Simulation summary

formula & symmetry & case & experiment & theory & volume [Å³/atom] \\
\hline
Sb3S4 & Pnma & spin-unpolarized & - & r2SCAN+rVV10 & 25.1 \\
Zr2AlSb2 & Immm & - & - & r2SCAN+rVV10 & 22.2 \\
Sc3Fe2 & P4132 & - & - & r2SCAN & 18.5 \\
Zn3O & Pmc21 & - & - & r2SCAN & 13.3 \\
Ca2La2O5 & C2/m & - & - & r2SCAN & 15.6 \\
Li2CrSi4O10 & P-1 & - & - & r2SCAN+U+rVV10 & 12.6 \\
Ag3As & Imm2 & - & - & r2SCAN+rVV10 & 17.5 \\
TiSnSi & Cmcm & - & - & r2SCAN & 19.0 \\
ZnGeC & P-3 & - & - & r2SCAN & 16.6 \\
TiCuSb & F-43m & - & - & r2SCAN+rVV10 & 18.6 \\
Pd3C2 & R-3m & - & - & r2SCAN & 11.3 \\
Sr2Al2O5 & Pca21 & - & - & r2SCAN & 13.8 \\
PtAl4Ge5 & Cmcm & spin-unpolarized & - & r2SCAN & 20.9 \\
YTi4N5 & P-1 & - & - & r2SCAN & 10.4 \\
Zn3As2 & P63mc & spin-unpolarized & Zn3As2 (Pn-3m): volume = 19.61 Å³/atom (diffraction) & r2SCAN+rVV10 & 20.0 \\
BaY2WTe6 & Pm & - & - & r2SCAN & 36.1 \\